Calculated properties

compound	space group	case	theory	result	experiment
PdFeTiSi₂	I4̄m2, No. 119	-	PET-OMat-S (machine-learned potential)	G_VRH 57.59 GPa; VRH Young's modulus 154.6 GPa; second-order elastic constant C11 204.8 GPa; second-order elastic constant C12 145.7 GPa; second-order elastic constant C13 119.9 GPa; second-order elastic constant C33 293.2 GPa	-
In₃P₂As	C222, No. 21	-	GFN1-xTB (tight binding)	G_VRH 21.04 GPa; VRH Young's modulus 56.74 GPa; max. Γ phonon freq. (computed cell) 337.2 cm-1; relative energy E_rel (reference: I4̄m2 ordering) -3.856 meV per atom	-
high-temperature cubic barium sulphate	-	-	MACE-MPA-0 (machine-learned potential)	G_VRH 16.73 GPa; VRH Young's modulus 45.04 GPa; second-order elastic constant C11 60.89 GPa; second-order elastic constant C12 42.54 GPa; second-order elastic constant C44 25.00 GPa	BaSO4 (barite, Pnma): shear modulus = 23.2 GPa (single crystal, 298 K, isotropic average), Young's modulus = 57.8 GPa (polycrystal, natural massive barite)
Al₄NiCo₂Ir	P4/mmm, No. 123	-	PET-OMat-S (machine-learned potential)	G_VRH 95.09 GPa; VRH Young's modulus 242.5 GPa; second-order elastic constant C11 263.1 GPa; second-order elastic constant C12 142.1 GPa; second-order elastic constant C13 135.6 GPa; second-order elastic constant C33 264.7 GPa	-
Ga₅N₄As	I4̄m2, No. 119	-	GFN1-xTB (tight binding)	G_VRH 39.89 GPa; VRH Young's modulus 103.4 GPa; second-order elastic constant C11 152.9 GPa; second-order elastic constant C12 51.86 GPa; second-order elastic constant C13 60.62 GPa; second-order elastic constant C33 115.1 GPa	-
PdNiSi	F4̄3m, No. 216	on the lattice of PtPdSi	PET-OMat-S (machine-learned potential)	G_VRH 23.30 GPa; VRH Young's modulus 64.44 GPa; second-order elastic constant C11 110.8 GPa; second-order elastic constant C12 82.33 GPa; second-order elastic constant C44 32.43 GPa; VRH Poisson's ratio 0.383	-
GeSSe	P3m1, No. 156	-	rVV10	G_VRH 10.59 GPa; VRH Young's modulus 28.99 GPa; second-order elastic constant C11 73.81 GPa; second-order elastic constant C12 49.16 GPa; second-order elastic constant C13 26.04 GPa; second-order elastic constant C33 32.13 GPa	-
PbBr₂ (plumbous bromide)	P3m1, No. 156	-	r²SCAN+rVV10	G_VRH 7.09 GPa; VRH Young's modulus 18.57 GPa; second-order elastic constant C11 30.20 GPa; second-order elastic constant C12 13.51 GPa; second-order elastic constant C13 11.65 GPa	-
Nb₂HfBa₃O₉	P4/mmm, No. 123	-	MACE-MPA-0 (machine-learned potential)	G_VRH 78.27 GPa; VRH Young's modulus 201.2 GPa; VRH Poisson's ratio 0.286; isotropic aggregate V_P 6.097 km s⁻¹; polycrystalline transverse sound velocity 3.340 km s⁻¹; Debye temperature from elastic constants 454.4 K	-
cubic BaZrO3	Pm-3m	-	r²SCAN	G_VRH 100.9 GPa; VRH Young's modulus 251.2 GPa; second-order elastic constant C12 84.91 GPa; second-order elastic constant C44 90.79 GPa; polycrystalline transverse sound velocity 4.044 km s⁻¹	shear modulus = 97.2 GPa (polycrystal, 96% dense, 298 K), Young's modulus = 243 GPa
cinnabar-type mercury(II) telluride	-	-	PET-MAD-S 1.6+D3(BJ) (machine-learned potential)	G_VRH 12.98 GPa; VRH Young's modulus 32.07 GPa; second-order elastic constant C11 32.97 GPa; second-order elastic constant C12 6.31 GPa; second-order elastic constant C13 16.45 GPa; second-order elastic constant C33 45.06 GPa	HgTe (F-43m): shear modulus = 14.7 GPa, Young's modulus = 39.4 GPa (290 K, Hill average from single-crystal stiffnesses)
GaCo₄Ge₃	Pmc2₁, No. 26	-	PET-OMat-S (machine-learned potential)	G_VRH 69.38 GPa; VRH Young's modulus 179.0 GPa	-
zinc-blende Si₀.₅Ge₀.₅	-	-	PET-OMAD-S (machine-learned potential)	G_VRH 46.46 GPa; VRH Young's modulus 116.0 GPa; ΔE relative to Cm -3.57 meV per atom	-
TiSnS4	P3m1	-	SevenNet-0+D3(BJ) (machine-learned potential)	G_VRH 17.08 GPa; VRH Young's modulus 44.56 GPa; second-order elastic constant C11 117.8 GPa; second-order elastic constant C12 42.72 GPa; second-order elastic constant C13 13.20 GPa; second-order elastic constant C33 36.34 GPa	-
wurtzite CdO	P63mc	-	GGA-PBE	G_VRH 18.37 GPa; VRH Young's modulus 51.55 GPa; second-order elastic constant C11 120.2 GPa; second-order elastic constant C12 83.62 GPa; second-order elastic constant C13 73.97 GPa; second-order elastic constant C33 102.8 GPa	-
TaNb2N3	Cm	-	PET-OMat-S+D3(BJ) (machine-learned potential)	G_VRH 225.4 GPa; VRH Young's modulus 554.5 GPa; VRH Poisson's ratio 0.230; isotropic aggregate V_P 7.843 km s⁻¹; polycrystalline transverse sound velocity 4.645 km s⁻¹; Debye temperature from elastic constants 692.4 K	-